Benchmark for CsK2Fe3(P2O7)2Cl (P-1)

### Volume
| source | value | notes |
|---|---|---|
| r²SCAN+U | 14.96 Å³/atom | calculated |
| measured | 14.91 Å³/atom | 293 K, diffraction |